antifluorite Mg2Sn (Fm-3m) was studied in OFR2, where its modulus of elasticity in shear (isotropic) equals 35.5 GPa, its E_iso equals 87.4 GPa, its isotropic Poisson's ratio equals 0.230, its C11 equals 94.4 GPa, its C12 equals 33.6 GPa and its C13 equals 33.6 GPa. In the lab, Mg2Sn (Fm-3m) shows a shear modulus of 34.2 GPa (single crystal, isotropic average of measured single-crystal elastic constants), a C11 of 82.4 GPa (300 K) and a C12 of 20.8 GPa (sound velocities).
ThSi2-type BaGe2 was studied in LAK, where its mean atomic volume equals 30 Å3/atom. Measurements on it find a volume of 27.93 Å³/atom (diffraction).
ZrSi2 (Cmcm) was studied in optB86b-vdW, where its mean atomic volume equals 17 Å3/atom. As measured, it has a volume of 16.79 Å³/atom (diffraction).
Within rVV10, Fe2P-type Pd2Ge is found to have a mean atomic volume of 16 Å3/atom.
Within PBEsol, antifluorite Li2S (Fm-3m) is found to have a formation energy per atom of -1.4 eV atom⁻¹. When it is measured, the formation enthalpy is -440 kJ/mol (298 K, thermochemical tables).
rock salt TmAs (Fm-3m) (on the r2SCAN structure) was studied in HSE06 (remark: 4f levels left out), where its calculated VBM–CBM gap equals 0.0 eV.
chalcopyrite CuGaTe2 (I-42d) (on the r2SCAN+rVV10 structure) was studied in LAK, where its calculated VBM–CBM gap equals 1.0 eV. In the lab, it shows a band gap of 1.18 eV (chalcopyrite).
ferberite (FeWO4) was studied in vdW-DF-cx, where its mean atomic volume equals 11 Å3/atom. Experimentally, it has a volume of 11.31 Å³/atom (diffraction).
Within HSE06, M-type hexaferrite PbFe12O19 (on the r2SCAN+U structure) is found to have a calculated VBM–CBM gap of 2.8 eV. As measured, it has a band gap of 2.3 eV.
magnesite (MgCO3) was studied in revTPSS, where its C33 equals 147 GPa, its C44 equals 55.9 GPa and its C66 equals 91.1 GPa. Experiment gives it a C33 of 153.7 GPa (Brillouin spectroscopy), a C44 of 58.4 GPa (Brillouin scattering) and a C66 of 93 GPa (Brillouin scattering).
CsYCdSe3 (Cmcm) was studied in RPBE, where its formation energy per atom equals -1.3 eV atom⁻¹.
Within vdW-DF-cx, Cr5Si3 (I4/mcm) is found to have a cell parameter a of 9.011 Å and a length of lattice vector c of 4.542 Å. Experiment gives it a = 9.17, c = 4.636 Å (tetragonal, X-ray diffraction).
filled skutterudite CeFe4P12 (Im-3) was studied in PBEsol, where its formation energy per atom equals -0.8 eV atom⁻¹.
Within vdW-DF3-opt2, K2Ce(PO4)2 (I4_1/amd) is found to have a cell parameter a of 6.870 Å and a length of lattice vector c of 17.717 Å. Measurements on it find a = 7.032, c = 16.68 Å (diffraction).
β-Na2S2 was studied in PBE+D3, where its calculated VBM–CBM gap equals 1.3 eV.
Within HSE06+D3, cubic perovskite KMnF3 (remark: in its own antiferromagnetic order) is found to have a magnetic moment per atom of 0.0 Bohr magnetons per atom.
fluorite TbO2 (4f electrons in the valence) was studied in B3LYP, where its spin contribution to the Tb magnetic moment equals 6.52 μB. When it is measured, the ordered moment is 6.25 μB (for Tb).
β1-Ni3Si was studied in r2SCAN+D4, where its mean atomic volume equals 10 Å3/atom.
double perovskite Ba2MgWO6 (Fm-3m) was studied in RPBE, where its highest zone-centre mode frequency (LO/TO splitting included) equals 760 1/cm.
C15 NbCr2 (Fd-3m) was studied in vdW-DF3-opt2, where its modulus of elasticity in shear (isotropic) equals 58.9 GPa, its E_iso equals 163 GPa, its isotropic Poisson's ratio equals 0.387, its C11 equals 309 GPa, its C12 equals 207 GPa and its C13 equals 207 GPa. In experiments on it, the shear modulus is 79.6 GPa (experiment quoted from Chu et al. 1995), the Young's modulus is 214.1 GPa (experiment quoted from Chu et al. 1995) and the Poisson's ratio is 0.34 (experiment quoted from Chu et al. 1995).
ScCo2 (Fd-3m) was studied in r²SCAN, where its cohesive energy equals 4.75 eV atom⁻¹.
Within optB88-vdW, rutile IrO2 is found to have a magnetic moment per atom of 0.0 Bohr magnetons per atom.
Within BEEF-vdW, Heusler Ru2MnGa (Fm-3m) is found to have a mean atomic volume of 14 Å3/atom.
Ag3CuS2 (I4_1/amd) was studied in r2SCANh, where its cell parameter a equals 8.648 Å and its length of lattice vector c equals 11.890 Å. As measured, Ag3CuS2 (I41/amd) has a = 8.648, c = 11.788 Å (tetragonal jalpaite, powder, 300 K, diffraction).
LuCo3 (R-3m) was studied in r2SCAN+rVV10, where its cohesive energy equals 5.05 eV atom⁻¹.
Li2O (Fm-3m) (on the r2SCAN structure) was studied in HISS, where its calculated E_g^dir equals 8.21 eV.
Within RPBE, K2SO4 (Pnma) is found to have a C33 of 23.1 GPa, a C44 of 6.4 GPa and a C66 of 13.5 GPa.
Within vdW-DF2, ScAlO3 perovskite (Pnma) is found to have a mean atomic volume of 10 Å3/atom. Experimentally, ScAlO3 (Pnma) has a volume of 9.30 Å³/atom (293 K, diffraction).
Bi2Ge3O9 (P6_3/m) was studied in r²SCAN, where its B_0 equals 48 GPa.
MoSi2-type Hf2Cu (I4/mmm) was studied in r2SCAN+D3, where its cell parameter a equals 3.143 Å and its length of lattice vector c equals 11.080 Å. Experimentally, Hf2Cu (I4/mmm) has a = 3.17, c = 11.133 Å (MoSi2 type).
Within BEEF-vdW, KAg2SbS4 (I-42m) is found to have a cell parameter a of 6.981 Å and a length of lattice vector c of 8.869 Å. Measurements on it find a = 6.886, c = 8.438 Å (crystal structure determination).
monoclinic Cu2GeS3 (Cc) was studied in r2SCANh, where its calculated E_g^dir equals 1.17 eV. Measurements on it find a band gap of 1.65 eV (powder, 295 K, quantum-efficiency edge).